According to hybrid DFT (HSE06), VHfS3Se in P3m1 has a magnetic moment of 0.17 Bohr magnetons per atom.
At the OFR2 level, FePd in I4_1/amd (+1% biaxial strain in the (001) plane) shows a magnetic moment of 1.66 Bohr magnetons per atom. Experimentally, unstrained Fe0.5Pd0.5 (alloy, Fm-3m) has a saturation moment per atom of 1.586 μB.
According to r²SCAN+rVV10, ReRhCoSi in F-43m (on the lattice of MnRhCoSi) has a magnetic moment of 1.03 Bohr magnetons per atom.
At the AM05 level, Mn3Ni2 in Immm (remark: doubtful) shows a magnetic moment of 0.00 Bohr magnetons per atom.